DFT results

When TiSiC2 [P3m1] is calculated with PBEsol, the bulk elastic modulus is 180 GPa.
We ran SevenNet-l3i5 (machine-learned potential) on hexagonal ordered Pd₂Si₀.₂₅Ge₀.₇₅ [#187] and found that its V/N is 15.2 Å³ per atom.
When hexagonal WNbTe₄ (tungsten niobium telluride) [#187] is calculated with rev-vdW-DF2, the V/N is 26.0 Å³ per atom.
We ran PBE on rhombohedral ScNbPS₂ [#160] (-1.5% biaxial strain in the (0001) plane) and found that its average DOS within approximately ±0.2 eV of the Fermi level is 0.415 states/eV per atom.
We ran revPBE on trigonal ordered Sc₀.₂₅Ga₀.₂₅Al₀.₅N [#156] and found that its electron effective mass m* is 0.27 m0.
In the lab, PbTiO3 (P4mm) shows a volume of 12.63 Å³/atom (diffraction). When tetragonal PbTiO3 [P4mm] is calculated with PBE, the V/N is 14.1 Å³ per atom.
We ran r2SCAN on tetragonal YRh₂Si₂ (yttrium rhodium silicide) [#139] (at 6 GPa) and found that its V/N is 15.7 Å³ per atom.
We ran PBE on trigonal Mg₄Sb₂O₉ [#165] and found that its volumetric mass density is 4.800 g/cm3, its average nearest-neighbour interatomic distance is 2.015 angstrom, its length of lattice vector a is 5.235 angstrom, its unit-cell parameter c is 14.13 angstrom and its average nearest-neighbor distance at the 6-coordinate Sb site is 2.041 angstrom.
We ran SevenNet-l3i5+D3(BJ) (machine-learned potential) on tetragonal AlNO₄ [#82] and found that its V/N is 11.1 Å³ per atom.
When orthorhombic ordered Hf₀.₇₅Zr₀.₂₅O₂ [#38] (+1.5% biaxial strain in the (010) plane) is calculated with rev-vdW-DF2, the calculated energy gap is 4.46 eV.
When GdN (Fm-3m) is measured, the ordered moment is 7 μB (film, 79.4 nm, for Gd, SQUID saturation magnetisation). When rock-salt GdN (-3% biaxial strain in the (001) plane) is calculated with PBE, the average DOS within approximately ±0.2 eV of the Fermi level is 0.074 states/eV per atom, the near-EF spin polarization is 59.57 % and the highest spin magnetic moment among all atomic sites is 6.938 Bohr magnetons.
When orthorhombic intermetallic Pt₃Zn₃Sn₂ [#25] is calculated with MACE-MPA-0 (machine-learned potential), the V/N is 17.2 Å³ per atom.